First-principles data

When HgZn4Te5 (R3m) (at 1 GPa) is calculated with DD-r2SCANH+SOC, the calculated minimum direct band gap is 1.226 eV.

When rhombohedral ordered In0.2Al0.8P (R3m, no. 160) (same cell size and shape as InGa4P5) is calculated with SOGGA, the calculated minimum direct band gap is 2.007 eV.

When monoclinic ZnNiNa2O4 (P2/m, no. 10) (uniaxially strained by -1.2% along [100]) is calculated with hybrid DFT (HSE06) (remark: doubtful), the calculated minimum direct band gap is 1.411 eV.

We ran hybrid DFT (HSE06) on orthorhombic ordered Sn0.5Ge0.5O2 (Cmmm, no. 65) (biaxially strained by -1.5% in the (001) plane) and found that its calculated minimum direct band gap is 3.122 eV.

As measured, MgTe (F-43m) has a band gap of 3.6 eV. When NiAs-type MgTe (P6_3/mmc, no. 194) is calculated with hybrid DFT (HSE06), the calculated minimum direct band gap is 2.699 eV.

We ran hybrid DFT (HSE06) on tetragonal SnMgNa2Se4 (I-4, no. 82) (at a pressure of 0.5 GPa) and found that its calculated minimum direct band gap is 2.683 eV.

We ran hybrid DFT (HSE06) on trigonal CdLiNaO2 (P3m1, no. 156) (under biaxial strain of +3% in the (11-20) plane, other dimensions fixed) and found that its calculated minimum direct band gap is 2.295 eV.

When Cd0.8Hg0.2Te (alloy, F-43m) at ambient pressure is measured, the band gap is 1.05 eV (300 K, optical transmission). When rhombohedral ordered Cd0.8Hg0.2Te (R3m, no. 160) (at a pressure of 8 GPa) is calculated with LAK, the calculated minimum direct band gap is 1.078 eV.

Measurements on HfS3 (monoclinic ZrSe3-type, P21/m) find a smallest direct gap of 2.3 eV (nanostructure, UV-vis-NIR absorption). We ran DD-RSH-CAM on HfS3 (P21/m) and found that its calculated minimum direct band gap is 2.253 eV.

We ran evGW@r2SCAN on orthorhombic AlGa3SbAs3 (Pmm2, no. 25) and found that its calculated minimum direct band gap is 1.408 eV.

We ran DFT (r2SCAN) on TiOs2Si (Fm-3m) (remark: doubtful: the gap is so narrow that the bands may be crossed or inverted) and found that its calculated minimum direct band gap is 0.492 eV.

In the lab, ZnO (P63mc) shows a band gap of 3.2 eV (bulk). When rock-salt ZnO (Fm-3m, no. 225) is calculated with hybrid DFT (HSE06), the calculated minimum direct band gap is 3.960 eV.

When rhombohedral AuRb3C4N4 (R3c, no. 161) is calculated with r2SCAN+SOC, the calculated minimum direct band gap is 4.615 eV.

When Ag2Al2SSe3 (C2) (+3.6% uniaxial strain along [100]) is calculated with HSE12, the calculated minimum direct band gap is 2.766 eV.

When FrYSe2 (R-3m) (-1.6% uniaxial strain along [11-20]) is calculated with DFT (r2SCAN), the calculated minimum direct band gap is 2.529 eV.

When cubic TaAlBa2O6 (Fm-3m, no. 225) (at a pressure of 15 GPa) is calculated with hybrid DFT (HSE06), the calculated minimum direct band gap is 4.893 eV.